Q: What does vdW-DF3-opt2 give for RbClO3 in R3m?
A: The lattice parameter a is 6.023 angstrom and the c-axis length is 8.027 angstrom.
In the lab, it shows a = 6.09, c = 8.13 Å (G0_7 type).

Task: estimate the HSE06+D3 result for Cu6Sn5 in C2/c.
Answer: lattice parameter a 10.842 angstrom, lattice parameter b 7.145 angstrom, c-axis length 9.685 angstrom and unit-cell angle β 98.82 degrees
Measurements on it find a = 11.022, b = 7.282, c = 9.827 Å (on the paper's own axes).

Task: estimate the r2SCAN+D4 result for YNiSi3 in Cmmm.
Answer: lattice parameter a 3.910 angstrom, lattice parameter b 20.887 angstrom and c-axis length 3.941 angstrom
Experimentally, YNiSi3 (Cmmm) has a = 3.93, b = 21.021, c = 3.96 Å (single crystal, single-crystal X-ray diffraction, on the paper's own axes).

Task: estimate the SCAN result for AlB2-type ThSi2.
Answer: lattice parameter a 4.088 angstrom and c-axis length 4.176 angstrom
Measurements on it find a = 4.136, c = 4.126 Å (AlB2 type, low-temperature form).

Q: What does HSE06 give for Mg3Sb2 in P-3m1?
A: The lattice parameter a is 4.568 angstrom and the c-axis length is 7.211 angstrom.
In experiments on it, a = 4.58 Å (α, hP5).

Task: estimate the r2SCAN result for CsCl-type ErAu.
Answer: lattice parameter a 3.537 angstrom
Measurements on ErAu (Pm-3m) find a = 3.527 Å (diffraction).

Task: estimate the LDA result for α-BiB3O6 in C2.
Answer: lattice parameter a 7.234 angstrom, lattice parameter b 4.663 angstrom, c-axis length 6.425 angstrom and unit-cell angle β 104.08 degrees
In experiments on it, a = 7.116, b = 4.993, c = 6.508 Å (monoclinic, crystal structure from earlier work, on the paper's own axes).

Task: estimate the r2SCAN+D3 result for livingstonite (HgSb4S8).
Answer: lattice parameter a 21.688 angstrom, lattice parameter b 3.928 angstrom, c-axis length 30.292 angstrom and unit-cell angle β 104.12 degrees